Simulation summary

Within r2SCAN meta-GGA, HfZr3Ni4Au2 (Amm2) is found to have a density of 11.14 g/cm³, a mean distance to the nearest neighbour of 2.568 Å, a lattice constant a of 3.310 Å, a lattice constant b of 9.871 Å, a lattice constant c of 9.863 Å and a mean distance from Hf to its 6 nearest neighbours of 2.638 Å.

V$_{2}$Cr$_{3}$MoMn$_{6}$ (I4mm, no. 107) was studied in r2SCAN meta-GGA (remark: doubtful: the cells may be in different spin or electronic states, so their differences needn't come from the stated change), where its density equals 8.204 g/cm³, its mean distance to the nearest neighbour equals 2.433 Å, its lattice constant a equals 4.007 Å, its lattice constant c equals 17.23 Å, its mean distance from Cr to its 8 nearest neighbours equals 2.455 Å and its mean distance from Mo to its 8 nearest neighbours equals 2.516 Å.

Within HSE06 hybrid DFT, ordered Sn$_{0.25}$Si$_{0.25}$Ge$_{0.5}$Se$_{2}$ (C2, no. 5) is found to have a density of 4.352 g/cm³, a mean distance to the nearest neighbour of 2.342 Å, a lattice constant a of 8.566 Å, a lattice constant b of 9.572 Å, a lattice constant c of 8.597 Å and a β of the conventional cell of 90.05 °.

Cu$_{3}$SnO$_{4}$ (I4mm, no. 107) was studied in r2SCAN+D3(BJ), where its density equals 5.501 g/cm³, its mean distance to the nearest neighbour equals 1.978 Å, its lattice constant a equals 5.463 Å, its lattice constant c equals 7.551 Å, its mean distance from Sn to its 4 nearest neighbours equals 2.175 Å and its mean distance from Cu to its 4 nearest neighbours equals 1.952 Å.

Within r2SCAN meta-GGA, Ir$_{3}$Rh$_{3}$Co$_{10}$ (C2, no. 5) is found to have a density of 12.32 g/cm³, a mean distance to the nearest neighbour of 2.557 Å, a lattice constant a of 5.171 Å, a lattice constant b of 14.86 Å, a lattice constant c of 5.172 Å and a β of the conventional cell of 90.22 °.

PtAu$_{3}$Pd$_{2}$Cu$_{6}$ (I4mm, no. 107) was studied in r2SCAN meta-GGA, where its density equals 13.72 g/cm³, its mean distance to the nearest neighbour equals 2.629 Å, its lattice constant a equals 4.025 Å, its lattice constant c equals 20.62 Å, its mean distance from Pt to its 12 nearest neighbours equals 2.715 Å and its mean distance from Au to its 12 nearest neighbours equals 2.733 Å.

ordered CuInTe$_{0.75}$Se$_{0.25}$S (P1, no. 1) was studied in DFT (PBEsol), where its density equals 5.593 g/cm³, its mean distance to the nearest neighbour equals 2.389 Å, its lattice constant a equals 7.053 Å, its lattice constant b equals 7.059 Å, its lattice constant c equals 8.219 Å and its mean distance from Se to its 4 nearest neighbours equals 2.553 Å.

HfZrVTeSe$_{5}$ (P1, no. 1) was studied in r2SCAN+D3(BJ), where its density equals 6.287 g/cm³, its mean distance to the nearest neighbour equals 2.600 Å, its lattice constant a equals 6.394 Å, its lattice constant b equals 6.395 Å, its lattice constant c equals 7.259 Å and its mean distance from Te to its 3 nearest neighbours equals 2.845 Å.

Within r2SCAN meta-GGA, HfZr3Ir2Ga6 (R3m) is found to have a density of 10.44 g/cm³, a mean distance to the nearest neighbour of 2.729 Å, a lattice constant a of 5.223 Å, a lattice constant c of 25.36 Å, a mean distance from Hf to its 16 nearest neighbours of 3.086 Å and a mean distance from Zr to its 16 nearest neighbours of 3.088 Å.

ZrPd$_{3}$Hg$_{4}$ (I4/mmm, no. 139) was studied in r2SCAN meta-GGA, where its density equals 13.31 g/cm³, its mean distance to the nearest neighbour equals 2.972 Å, its lattice constant a equals 5.944 Å, its lattice constant c equals 8.567 Å, its mean distance from Zr to its 12 nearest neighbours equals 2.991 Å and its mean distance from Pd to its 12 nearest neighbours equals 2.991 Å.

Within r2SCAN meta-GGA, Y$_{3}$LuSi$_{4}$ (Cm, no. 8) is found to have a density of 5.386 g/cm³, a mean distance to the nearest neighbour of 2.691 Å, a lattice constant a of 8.561 Å, a lattice constant b of 12.56 Å, a lattice constant c of 6.704 Å and a β of the conventional cell of 108.6 °.

In experiments on Nb4N5 (I4/m), a = 6.853, c = 4.27 Å (powder). Nb$_{4}$N$_{5}$ (I4/m, no. 87) was studied in r2SCAN meta-GGA, where its density equals 7.243 g/cm³, its mean distance to the nearest neighbour equals 2.111 Å, its lattice constant a equals 6.878 Å, its lattice constant c equals 4.281 Å and its mean distance from Nb to its 6 nearest neighbours equals 2.162 Å.

ordered MgGeS$_{1.5}$Te$_{1.5}$ (Cm, no. 8) was studied in r2SCAN meta-GGA, where its density equals 4.304 g/cm³, its mean distance to the nearest neighbour equals 2.487 Å, its lattice constant a equals 17.93 Å, its lattice constant b equals 3.828 Å, its lattice constant c equals 7.598 Å and its β of the conventional cell equals 95.55 °.

Within r2SCAN meta-GGA, ordered TiAuAl$_{0.5}$In$_{0.5}$ (Amm2, no. 38) is found to have a density of 10.06 g/cm³, a mean distance to the nearest neighbour of 2.682 Å, a mean distance from Al to its 11 nearest neighbours of 2.868 Å and a mean distance from In to its 11 nearest neighbours of 2.897 Å.

IrNi6CuAg4 (Imm2) was studied in DFT (PBEsol), where its density equals 11.19 g/cm³, its mean distance to the nearest neighbour equals 2.560 Å, its lattice constant a equals 3.771 Å, its lattice constant b equals 7.230 Å, its lattice constant c equals 11.31 Å and its mean distance from Cu to its 12 nearest neighbours equals 2.617 Å.

Within r2SCAN meta-GGA, VCu$_{8}$ (I4/mmm, no. 139) (remark: not the ground state) is found to have a density of 8.659 g/cm³, a mean distance to the nearest neighbour of 2.512 Å, a lattice constant a of 7.615 Å, a lattice constant c of 3.699 Å and a mean distance from Cu to its 12 nearest neighbours of 2.562 Å.

AgAlSeS (I2$_{1}$2$_{1}$2$_{1}$, no. 24) was studied in HSE06 hybrid DFT, where its density equals 4.447 g/cm³, its mean distance to the nearest neighbour equals 2.378 Å, its lattice constant a equals 5.792 Å, its lattice constant b equals 5.949 Å, its lattice constant c equals 10.66 Å and its mean distance from S to its 4 nearest neighbours equals 2.429 Å.

Within r2SCAN meta-GGA, MoSiGe (P3$_{2}$12, no. 153) is found to have a density of 7.684 g/cm³, a mean distance to the nearest neighbour of 2.601 Å, a lattice constant a of 4.695 Å, a lattice constant c of 6.679 Å, a mean distance from Si to its 10 nearest neighbours of 2.667 Å and a mean distance from Ge to its 10 nearest neighbours of 2.670 Å.

Rb$_{3}$ScF$_{6}$ (rubidium hexafluoroscandate) (Fm$\bar{3}$m, no. 225) was studied in HSE06 hybrid DFT, where its density equals 3.401 g/cm³, its mean distance to the nearest neighbour equals 2.337 Å, its lattice constant a equals 9.326 Å and its mean distance from Rb to its 6 nearest neighbours equals 3.091 Å.

Ca$_{2}$LaYIr$_{2}$Zn$_{2}$ (C2, no. 5) was studied in r2SCAN meta-GGA, where its density equals 7.202 g/cm³, its mean distance to the nearest neighbour equals 2.775 Å, its lattice constant a equals 9.181 Å, its lattice constant b equals 11.25 Å, its lattice constant c equals 8.217 Å and its β of the conventional cell equals 116.5 °.

AgMn2AsTe4 (I-42m) was studied in DFT (PBEsol) (remark: not the ground state), where its density equals 5.448 g/cm³, its mean distance to the nearest neighbour equals 2.687 Å, its lattice constant a equals 6.321 Å, its lattice constant c equals 12.25 Å and its mean distance from Mn to its 4 nearest neighbours equals 2.664 Å.

Within HSE06 hybrid DFT, Fe$_{2}$Bi$_{3}$SbF$_{16}$ (Cm, no. 8) is found to have a density of 5.830 g/cm³, a mean distance to the nearest neighbour of 2.085 Å, a lattice constant a of 11.28 Å, a lattice constant b of 7.282 Å, a lattice constant c of 9.754 Å and a β of the conventional cell of 124.2 °.

Within r2SCAN meta-GGA, ordered Hf$_{1.5}$Zr$_{1.5}$GaO (Cm, no. 8) is found to have a density of 9.822 g/cm³, a mean distance to the nearest neighbour of 2.376 Å, a lattice constant a of 11.10 Å, a lattice constant b of 3.441 Å, a lattice constant c of 8.677 Å and a β of the conventional cell of 90.02 °.

Within HSE06 hybrid DFT, CuMgP$_{2}$O$_{7}$ (C2/c, no. 15) is found to have a density of 3.660 g/cm³, a mean distance to the nearest neighbour of 1.604 Å, a lattice constant a of 9.571 Å, a lattice constant b of 8.208 Å, a lattice constant c of 6.660 Å and a β of the conventional cell of 114.8 °.